DFT (r2SCAN) gives B2 NiAl (+2.25% shear strain between [001] and [110]) a mean nearest-neighbour distance of 2.453 Å, a minimum distance from Ni to its nearest neighbors of 2.453 Å and a distance from Ni to its farthest first-shell neighbor of 2.506 Å.
DFT (PBEsol) predicts that Sc2Te (scandium telluride) (I4/mmm, No. 139) (+3% biaxial strain in the (001) plane, other dimensions held) has a softest optical mode frequency at q = 0 (negative if unstable) of 81.76 1/cm.
SG4 gives brownmillerite Sr2In2O5 (Ima2, No. 46) (+1.6% uniaxial strain along [100], other dimensions held) a theoretical direct band gap of 0.943 eV.
DFT (PBEsol) predicts that CuZnHgBS4 (I-4) has a mean atomic volume of 17.4 Å³ per atom.
DFT (PBEsol) gives Si3C (C2/m, No. 12) (+1.5% biaxial strain in the (001) plane) a DOS within ~0.2 eV of E_F of 0.275 states/eV per atom.
PET-OMat-S (machine-learned potential) predicts that LaScO3 (lanthanum scandium oxide) (P2_1/m, No. 11) has a B_0 of 88 GPa.
DFT (r2SCAN) gives Mg2Nb2S7 (magnesium niobium sulfide) (C2/m, No. 12) a mean atomic volume of 24.8 Å³ per atom.
MS1 predicts that HfTi3C2N2 (Pmmm, No. 47) has a DOS within ~0.2 eV of E_F of 0.266 states/eV per atom.
DFT (r2SCAN) predicts that thortveitite-type Sc2Ge2O7 has a mean atomic volume of 12.6 Å³ per atom.
DFT (r2SCAN) gives HfZr3Au2 (P4mm) a mean atomic volume of 20.9 Å³ per atom.
OFR2 predicts that Au4SnSb (C2/m) has a mean atomic volume of 20.7 Å³ per atom.
hybrid DFT (HSE06) predicts that AgF (silver fluoride) (P6_3/mmc, No. 194) (+2.4% biaxial strain in the (0001) plane, other dimensions held) (remark: doubtful: it relaxed to a cell whose proportions differ from the given one's by over 8%) has a softest optical mode frequency at q = 0 (negative if unstable) of 51.29 1/cm.
HSEsol predicts that Al2B3N5 (I-4m2, No. 119) (+2% biaxial strain in the (100) plane) has a theoretical direct band gap of 4.396 eV.
DFT (PBEsol) gives Al3P2As (I-4m2) (+1% biaxial strain in the (110) plane) (remark: doubtful) a κ_L along the c axis at 300 K of 30.15 W/mK.
r²SCAN+D3(BJ)-ATM gives Ag4Br3I (I-42m, No. 121) a directional harmonic mean hole mass ⟨1/m_h*⟩⁻¹ of 0.600 m_e.
MACE-MPA-0+D3(BJ) (machine-learned potential) predicts that MgZnO2 (magnesium zinc oxide) (R3m, No. 160) (+1.2% biaxial strain in the (10-10) plane) has a mean atomic volume of 12.1 Å³ per atom.
SevenNet-0 (machine-learned potential) predicts that B3GaN4 (P3m1, No. 156) has a B_0 of 312 GPa.
SevenNet-l3i5 (machine-learned potential) gives Sn4SSeTe2 (R3m, No. 160) (at 3 GPa) a mean atomic volume of 27.6 Å³ per atom.
QSGW gives GaAlN2 (P-4m2) (+1.6% biaxial strain in the (001) plane) (remark: doubtful: the differences between the cells may be largely numerical noise or rounding) a theoretical direct band gap of 4.822 eV.
rev-vdW-DF2 predicts that BaGaBO3F2 (P6_3/m, No. 176) (on the lattice of BaAlBO3F2) has a theoretical energy band gap of 5.39 eV.
DFT (PBEsol) gives Sn3GeO8 (P-4m2) (-1% biaxial strain in the (110) plane) (remark: without LO-TO splitting) a highest Γ-point phonon frequency of 766 1/cm.
DFT (r2SCAN) predicts that NaSnAs (sodium tin arsenide) (P3m1, No. 156) has a conduction-band effective mass of 0.24 m_e.
DFT (LDA) predicts that Na4Br3Cl (Pm-3m, No. 221) has an enthalpy of mixing ΔH_mix from the Fm-3m end members NaBr and NaCl of 9.486 meV/atom.
DFT (LDA) gives RbAsS2 (Cc) a conduction-band effective mass of 1.50 m_e.
DFT (r2SCAN) gives K3ZnF6 (P-1) (-3% biaxial strain in the (001) plane) a lattice parameter a of 5.808 Å, a b of 5.815 Å, a c of 6.422 Å, a ρ of 3.096 g/cc, a mean nearest-neighbour distance of 2.134 Å and a minimum distance from F to its nearest neighbors of 1.916 Å.
PBEsol+U predicts that LiNO3 (R-3c, No. 167) (remark: without LO-TO splitting) has a highest Γ-point phonon frequency of 1385 1/cm. As measured, it has a highest zone-centre phonon of 1385 cm⁻¹ (single crystal, polarized Raman spectroscopy).
rMS-RPBEl gives Sc2InAlN4 (scandium indium aluminum nitride) (Cmmm, No. 65) a conduction-band effective mass of 0.26 m_e.
DFT (LDA) predicts that KYO2 (potassium yttrium oxide) (P6_3/mmc, No. 194) has a theoretical energy band gap of 4.02 eV.
BEEF-vdW predicts that Pd5Au2Cu (I4/mmm) (remark: doubtful) has a DOS within ~0.2 eV of E_F of 0.869 states/eV per atom.
DFT (r2SCAN) gives SrCO3 (Imm2, No. 44) a conduction-band effective mass of 0.60 m_e.
revM11 gives MgCd3Zn3S7 (R3m) (remark: doubtful: the k-mesh, or the interpolation on it, may be too coarse) a theoretical energy band gap of 11.69 eV.
mBEEF predicts that HfAgGe (hafnium silver germanide) (P-6m2, No. 187) (remark: doubtful) has a ⟨v_F⟩ of 3.270 10⁵ m/s.